Computed values

Formula  Symmetry  System  experiment  Functional  Remark  Maximum zone-center phonon frequency (no LO-TO splitting) [cm-1]
rhombohedral Cd<sub>2</sub>MgSe<sub>4</sub>Zn  R3m  -  -  DFT-r2SCAN  without LO-TO splitting  306
CsScGeBr6  P312  at 4 GPa  -  DFT-PBEsol  without LO-TO splitting  277
rhombohedral CrF<sub>3</sub>O<sub>3</sub>Rb<sub>3</sub>  R3  in the Rb<sub>3</sub>MoO<sub>3</sub>F<sub>3</sub> lattice  -  DFT-r2SCAN  without LO-TO splitting  902
orthorhombic CHfMo<sub>3</sub>N<sub>3</sub>  Amm2  -  -  SevenNet-l3i5 (machine-learned potential)  doubtful: it relaxed to a cell whose proportions differ from the given one's by over 8%; without LO-TO splitting  648
monoclinic Br<sub>3</sub>Pb  C2/m  shear strain of +1.12% between the [100] and [010] directions  -  r2SCAN+rVV10  without LO-TO splitting  231
monoclinic AlAsGa<sub>3</sub>N<sub>3</sub>  Cm  -  -  DFT-r2SCAN  without LO-TO splitting  603
K2NaAg3Sb2  R-3m  -  -  PET-OMat-S+D3(BJ) (machine-learned potential)  without LO-TO splitting  201
rhombohedral nickel(II) telluride (NiTe)  R-3m  under uniaxial strain of -1% in the [1-100] direction  -  rVV10  without LO-TO splitting  228
orthorhombic BiMoN<sub>3</sub>  Cmcm  -  -  PET-OMat-S (machine-learned potential)  without LO-TO splitting  842
tetragonal Cu<sub>2</sub>S<sub>4</sub>V  P-42m  (001) biaxial strain, ε = +2.4%  -  rVV10  without LO-TO splitting  435
magnetite (iron(II,III) oxide)  -  under uniaxial strain of +1.5% in the [001] direction  unstrained Fe3O4 (cubic spinel (above Verwey transition), Fd-3m): highest zone-centre phonon = 670 cm⁻¹ (single crystal, 150 K, polarized Raman scattering)  DFT-PBEsol  doubtful; without LO-TO splitting  623
monoclinic Cs<sub>4</sub>GeS<sub>6</sub>Si  Cm  -  -  DFT-PBEsol  without LO-TO splitting  571
trigonal Ga<sub>3</sub>InP<sub>2</sub>Sb<sub>2</sub>  P3m1  (0001) in-plane biaxial strain of +3%, no out-of-plane cell relaxation  -  PET-OMat-S (machine-learned potential)  without LO-TO splitting  315
orthorhombic MoS<sub>4</sub>W  Amm2  -  -  rVV10  without LO-TO splitting  431
HfV4  C2/m  on the lattice of HfNb4  -  MACE-MPA-0 (machine-learned potential)  without LO-TO splitting  190
Cd2HgZnSe4  Cm  -1.6% biaxial strain in the (001) plane  -  Stillinger-Weber (force field)  without LO-TO splitting  311
orthorhombic FeTi<sub>2</sub>  Cmcm  -  -  MACE-MPA-0 (machine-learned potential)  without LO-TO splitting  246
cubic dicobalt silicide (Co<sub>2</sub>Si)  Fm-3m  (001) biaxial strain, ε = -1%  -  DFT-PBEsol  without LO-TO splitting  443
CaCdAsH  P63mc  +1.5% uniaxial strain along [11-20], other dimensions held  -  r2SCAN+D3(BJ)  without LO-TO splitting  1371
Ta2CSe2  R-3m  -  -  rVV10  without LO-TO splitting  556
Ca2AgCd  P4/mmm  -  -  DFT-PBEsol  without LO-TO splitting  194
hexagonal GaSn<sub>2</sub>Ti<sub>6</sub>  P-62m  -  -  PET-MAD-S 1.6 (machine-learned potential)  without LO-TO splitting  307
MoPAs  C2/m  -  -  DFT (LDA)  without LO-TO splitting  435
GdTeSe$_2$O  P4/nmm  on the lattice of LaTeSe2O  -  SevenNet-l3i5 (machine-learned potential)  without LO-TO splitting  400